Computed values

Measurements on ZrGeO4 (I41/a) find a volume of 10.41 Å³/atom (diffraction). rigid-ion Morse (force field) predicts that zirconium orthogermanate (I$\bar{4}$m2, tetragonal) (remark: doubtful: it relaxed to a cell whose proportions differ from the given one's by over 8%) has a volume of 12.3 Å³/atom.